compound; symmetry; system; theory; volume [Å³ per atom]; experimental value
SbGaP2; P3m1; -; DFT (LDA); 25; -
Mg2TiSnO6; R3; -1.2% biaxial strain in the (10-10) plane; rigid-ion Morse (force field); 11; -
Li3SbTe4; Amm2; -; PET-OMat-S (machine-learned potential); 26; -
GeSi5; Imm2; +2% uniaxial strain parallel to [001]; GFN1-xTB (tight binding); 23; -
PdAu2In2Sb; P-4m2; -; DFT (LDA); 22; -
CaCo2CO; Fmmm; -; DFT-PBE; 14; -
Rb3Fe2CoF9; P4/mmm; -; PBE+U; 15; -
Zr2Ga; I4/mcm; -; CHGNet 0.3.0 (machine-learned potential); 21; volume 20.39 Å³/atom (diffraction)